Benchmark for C30H18N4 (P-1)

### Volume
| source | value | notes |
|---|---|---|
| r2SCAN+rVV10 | 9.83 Å³/atom | calculated |
| expt. | 10.63 Å³/atom | 295 K, diffraction |